Calculations on rutile lead dioxide (under biaxial strain of +1% in the (001) plane) with CHGNet 0.3.0 (machine-learned potential) yield a volume of 15.0 Å³/atom. When unstrained PbO2 (P42/mnm) is measured, the volume is 13.88 Å³/atom (diffraction).
Calculations on C5CrMo2Zr2 [R3m] (ε_[0001] = -2%, uniaxial) with r2SCAN meta-GGA yield a net moment of 0.20 μB/atom.